{"formula": "Al₃As₂Sb", "sg": "#156", "case": "(0001) biaxial strain, ε = +1%", "xc": "r2SCAN", "hole effective mass m_h* harmonically averaged over directions [m_0]": 0.300, "strain energy [meV per atom]": 2.344, "mean in-plane stress (negative in compression) [GPa]": 1.486}
{"formula": "Li2TaPO6", "sg": "R-3", "xc": "PBE", "hole effective mass m_h* harmonically averaged over directions [m_0]": 3.518, "Hill shear modulus [GPa]": 125.0, "polycrystalline Young's modulus (Hill) [GPa]": 305.4, "elastic modulus C11 [GPa]": 340.1, "elastic modulus C12 [GPa]": 55.90}
{"formula": "Al₆P₅As", "sg": "#156", "case": "under 3 GPa pressure", "xc": "PBEsol+D3", "hole effective mass m_h* harmonically averaged over directions [m_0]": 0.385}
{"formula": "SnSi₃C₄", "sg": "#38", "case": "ε_[100] = +0.8%, uniaxial", "xc": "LDA", "hole effective mass m_h* harmonically averaged over directions [m_0]": 0.464}
{"formula": "KLiTa2O6", "sg": "C2", "case": "-1% biaxial strain in the (010) plane", "xc": "PBEsol", "hole effective mass m_h* harmonically averaged over directions [m_0]": 1.570, "strain energy [meV per atom]": 1.506, "mean in-plane stress (negative in compression) [GPa]": -1.521}
{"formula": "Si2N2O", "sg": "Cmc21", "case": "-1% uniaxial strain along [001]", "xc": "PBEsol", "hole effective mass m_h* harmonically averaged over directions [m_0]": 2.328, "strain energy [meV per atom]": 1.195, "uniaxial stress (+ tensile, − compressive) [GPa]": -2.980}
{"formula": "RbBaI3", "sg": "Pnma", "case": "on the lattice of RbPbI3", "xc": "RPBE", "remark": "doubtful", "hole effective mass m_h* harmonically averaged over directions [m_0]": 1.242}
{"formula": "ScBi₂SbS₆", "sg": "#160", "xc": "LDA", "hole effective mass m_h* harmonically averaged over directions [m_0]": 0.350}
{"formula": "Bi₃AlO₆", "sg": "#8", "xc": "SCAN", "remark": "doubtful", "hole effective mass m_h* harmonically averaged over directions [m_0]": 0.894}
{"formula": "WMo₃S₈", "sg": "#25", "case": "biaxially strained by +1.5% in the (010) plane, cell otherwise fixed", "xc": "rev-vdW-DF2", "hole effective mass m_h* harmonically averaged over directions [m_0]": 0.715, "strain energy [meV per atom]": 6.461, "mean in-plane stress (negative in compression) [GPa]": 3.999}
{"formula": "Li4SiO4", "sg": "Cmcm", "case": "on the lattice of Li4GeO4", "xc": "PBEsol", "remark": "doubtful", "hole effective mass m_h* harmonically averaged over directions [m_0]": 2.946}
{"formula": "KScO₂", "sg": "#141", "xc": "LDA", "remark": "doubtful", "hole effective mass m_h* harmonically averaged over directions [m_0]": 2.046}
{"formula": "GaZnInO₄", "sg": "#160", "case": "under 7.5 GPa pressure", "xc": "mBJ", "hole effective mass m_h* harmonically averaged over directions [m_0]": 1.671}
{"formula": "Mg₃CdZn₂O₆", "sg": "#8", "xc": "LDA", "remark": "doubtful", "hole effective mass m_h* harmonically averaged over directions [m_0]": 0.860}
{"formula": "SnBiInTe₄", "case": "2D form", "xc": "PBEsol", "remark": "doubtful: the gap is so narrow that the bands may be inverted", "hole effective mass m_h* harmonically averaged over directions [m_0]": 0.216}
{"formula": "WS₂", "sg": "#194", "case": "ε_[11̄00] = +0.75%, uniaxial", "xc": "GLLB-SC", "hole effective mass m_h* harmonically averaged over directions [m_0]": 0.630, "experiment": "WS2 (single layer, P63/mmc): hole mass = 0.4 m_e (monolayer, film, 110 K, ARPES)"}
{"formula": "Ge₃Si₃N₈", "sg": "#174", "case": "(0001) biaxial strain, ε = -0.75%", "xc": "PBE", "remark": "doubtful", "hole effective mass m_h* harmonically averaged over directions [m_0]": 7.888}
{"formula": "Zr₆TiGeO₁₆", "sg": "#5", "case": "(001) biaxial strain, ε = -1.2%", "xc": "PBE", "hole effective mass m_h* harmonically averaged over directions [m_0]": 1.955, "strain energy [meV per atom]": 2.133, "mean in-plane stress (negative in compression) [GPa]": -2.377}
{"formula": "YBi₂O₄Cl", "sg": "#123", "xc": "PBEsol", "hole effective mass m_h* harmonically averaged over directions [m_0]": 0.916, "Hill shear modulus [GPa]": 39.82, "polycrystalline Young's modulus (Hill) [GPa]": 102.0, "elastic modulus C11 [GPa]": 177.4, "elastic modulus C12 [GPa]": 96.11}
{"formula": "CdB₂I₈", "sg": "#164", "case": "at the lattice parameters of ZnB₂I₈", "xc": "PBE+D3(BJ)", "hole effective mass m_h* harmonically averaged over directions [m_0]": 1.206}
{"formula": "GaAlO₃", "sg": "#8", "case": "under 1.5 GPa pressure", "xc": "PBEsol", "remark": "doubtful", "hole effective mass m_h* harmonically averaged over directions [m_0]": 3.760}
{"formula": "GeSn₂N₄", "sg": "#11", "xc": "TPSS", "remark": "doubtful", "hole effective mass m_h* harmonically averaged over directions [m_0]": 5.000}
{"formula": "GaAl₃P₂As₂", "sg": "#156", "xc": "LDA", "hole effective mass m_h* harmonically averaged over directions [m_0]": 0.230}
{"formula": "h-BN", "sg": "P63/mmc", "case": "+2.4% biaxial strain in the (0001) plane, other dimensions held", "xc": "LDA", "remark": "doubtful", "hole effective mass m_h* harmonically averaged over directions [m_0]": 0.925}